Simulation summary

According to LDA, BiNaO6Sn2 (R3) (pressure: 4 GPa) has an electron effective mass of 0.90 m_0. According to PBE, a sheet of S2W (ε = +6% along the shortest lattice translation, zero transverse strain) has a workfunction of 5.78 eV. At the r2SCAN+D3(BJ) level, GaIn3SSe3 (P3m1) (biaxially strained by +2% in the (0001) plane) shows an average volume per atom of 28.3 Å³ per atom. At the r2SCAN level, AgCu3O2 (Cmce) (biaxially strained by +1% in the (001) plane) shows an a-axis length of 5.841 Å, a lattice constant b of 6.910 Å, a lattice constant c of 8.451 Å, a calculated density of 6.436 g/cc, a nearest-neighbor distance averaged over all atoms of 1.887 Å and a distance from oxygen to the closest atom in its first coordination shell of 1.826 Å. According to PET-MAD-S 1.6 (machine-learned potential), LiMgAuSn (F-43m) (remark: without LO-TO splitting) has a maximum zone-center phonon frequency (no LO-TO splitting) of 309 1/cm. According to LAK, GaInPSb (R3m) (uniaxial [0001] strain of +0.8%) has a calculated E_gap of 0.37 eV. According to PBE, CoNiSi4 (R-3m) has a density of states within about 0.4 eV of the Fermi energy of 0.227 states/eV per atom. At the r2SCAN level, CHf6N3 (Pm) (biaxially strained by +1.5% in the (100) plane) shows an average volume per atom of 14.3 Å³ per atom. At the r2SCAN level, CMo2P3Ru2 (P3m1) (biaxially strained by +2.25% in the (0001) plane) shows an average volume per atom of 13.6 Å³ per atom. According to PBEsol, Ti3SnO8 (Immm) has a heat of formation of -2.74 eV atom⁻¹. According to SevenNet-0 (machine-learned potential), corundum-type Ti2O3 (R-3c) has an average volume per atom of 10.6 Å³ per atom. In the lab, it shows a volume of 10.44 Å³/atom (diffraction). At the PET-OMAD-S (machine-learned potential) level, HfTaC2 (P4/mmm) (remark: without LO-TO splitting) shows a maximum zone-center phonon frequency (no LO-TO splitting) of 633 1/cm. According to GFN1-xTB (tight binding), In6N5P (P3m1) has a lowest zone-center optical phonon frequency (negative if imaginary) of 27.43 1/cm. At the PBE level, N2VW (P3m1) shows a density of states within about 0.2 eV of the Fermi energy of 0.626 states/eV per atom, an average electron speed at the Fermi level of 2.410 10⁵ m/s, an electron spin polarization in an energy window around EF of 49.20 % and a largest atomic spin magnetic moment of 0.607 Bohr magnetons. According to PBE, marcasite-type FeSe2 (Pnnm) (remark: doubtful) has an a-axis length of 4.802 Å, a lattice constant b of 5.775 Å, a lattice constant c of 3.598 Å, a calculated density of 7.115 g/cc, a nearest-neighbor distance averaged over all atoms of 2.367 Å and a distance from iron to the closest atom in its first coordination shell of 2.367 Å. Experiment gives it a = 4.788, b = 5.778, c = 3.582 Å (198 K, diffraction, on the paper's own axes) and a density of 7.134 g/cm³ (300 K). At the LDA level, Ga6PAs3Sb2 (Pmm2) shows a calculated min. direct gap of 0.224 eV.